DFT results

## Zn4SSe3 in R3m
Stillinger-Weber (force field) results
volume: 22 Å^3/atom

## SiO2 in I-4
DFT (PBE) results
cell parameter a: 8.828 angstrom
lattice parameter c: 5.069 angstrom
mass per unit volume: 2.021 g cm⁻³
mean distance to the closest neighbouring atom: 1.625 angstrom
shortest interatomic contact: 1.623 angstrom
measured: SiO2 (amorphous, fused quartz glass): density = 2.2 g/cm³ (293 K)

## (110) SrCaN surface in P2/m, film thickness 6.3 Å
r2SCAN meta-GGA results
surface energy per unit area: 0.6 J/m2

## (010) alpha-lead fluoride surface in Pnma, film thickness 7.7 Å
LAK results
conduction band minimum below the vacuum level: 1.9 eV

## Ti5Ge3 in P63/mcm, neutral interstitial hydrogen, supercell of 32 atoms, under titanium-rich conditions
DFT-LDA results
energy of formation: -0.9 eV

## NaInS2 in R-3m, arsenic replacing sulfur, 1-in-14 replacement
DFT (PBEsol) results
cell parameter a: 3.802 angstrom
lattice parameter c: 20.16 angstrom
mean dopant-site bond length (CN = 6): 2.823 angstrom
per-atom volume change ΔV/V_0: 1.462 %

## orthorhombic indium monosulfide
DFT (PBEsol) results
volume: 23 Å^3/atom
measured: volume = 23.29 Å³/atom (diffraction)

## SrZrO2 in R3m
HSE06 hybrid DFT results
calculated bandgap energy: 0.9 eV

## (001) BaPtSi surface in P213, film thickness 9.9 Å
DFT (PBE) results
remark: doubtful: it includes the strain energy of another functional's geometry
surface energy per unit area: 1.0 J/m2

## (010) ScNbSi2 surface in Pmc21, film thickness 10.4 Å
DFT (PBE) results
surface energy per unit area: 1.9 J/m2

## (110) pyrite-type zinc diselenide surface in Pa-3, film thickness 6.7 Å
WC results
valence band maximum below the vacuum level: 5.0 eV

## MgZnO2 in R-3m, neutral oxygen vacancy (next to 6 Mg), simulation box of 32 atoms
DFT (PBE) results
average outward breathing displacement of the defect's nearest neighbours: 0.021 angstrom
max. displacement of host atoms: 0.021 angstrom

## MgCdCl4 in P2/c, sheet, 2 layers
PBE+D3(BJ) results
cleaving energy: 0.2 J/m2

## C40 TaSi2 in P6422, (0001) surface, 10.9 Å film
SevenNet-l3i5 (machine-learned potential) results
surface energy per unit area: 1.7 J/m2

## KSn2AsBr2 in P-6m2
DFT (PBE) results
shear modulus (VRH average): 12.26 GPa
polycrystalline Young's modulus (Hill): 31.99 GPa
elastic stiffness coefficient c11: 38.37 GPa
elastic stiffness coefficient c12: 21.30 GPa
elastic stiffness coefficient c13: 18.13 GPa
elastic stiffness coefficient c33: 55.63 GPa

## (110) V2CB surface in P4/mmm, film thickness 6.3 Å
DFT-LDA results
remark: doubtful: it includes the strain energy of another functional's geometry
surface energy per unit area: 1.9 J/m2

## BaZrTe6 in Amm2, two-dimensional (2D) nanosheet, number of layers: 1
r2SCAN meta-GGA results
remark: doubtful: it includes the strain energy of another functional's geometry
formation energy per atom: -0.8 eV per atom

## GeBi2Te4 in R3m
DFT-LDA results
remark: doubtful: the gap is so narrow that the bands may be inverted
effective mass of electrons: 0.11 m_e

## beta-TiCl3 in P63/mcm, Ru substituting for Ti, 1 in 6
DFT-LDA results
remark: doubtful: it includes the strain energy of another functional's geometry
ΔE_sub: 3.9 eV

## Co4GeSi3 in R3, neutral cobalt vacancy (next to 6 Co, 1 Ge and 6 Si), 32-atom cell, μ_i = μ_i(pure element)
PET-OMat-S (machine-learned potential) results
energy of formation: 1.4 eV

## WMoSe4 in P-6m2, arsenic replacing selenium (next to 3 W), 1-in-16 replacement
r2SCAN+D3(BJ) results
cell parameter a: 3.312 angstrom
lattice parameter c: 12.85 angstrom
mean dopant-site bond length (CN = 3): 2.518 angstrom
per-atom volume change ΔV/V_0: -0.795 %

## In2AlP2As in Imm2, (100) surface, 4.2 Å film
r2SCAN meta-GGA results
valence band maximum below the vacuum level: 5.7 eV

## Sc2ZnGeO6 in R3, fluorine replacing oxygen (4-fold site), doped with 16.7% fluorine
PW91 results
remark: doubtful
net spin magnetisation per cell: 0.452 μB
maximum site-projected spin moment: 0.154 μB

## rhombohedral Bi in R-3m, (11-20) surface, 13.7 Å film
DFT-LDA results
remark: doubtful: it includes the strain energy of another functional's geometry
surface energy per unit area: 0.5 J/m2
measured: Bi (phase not stated): mean surface energy = 0.501 J/m² (509 to 518 K)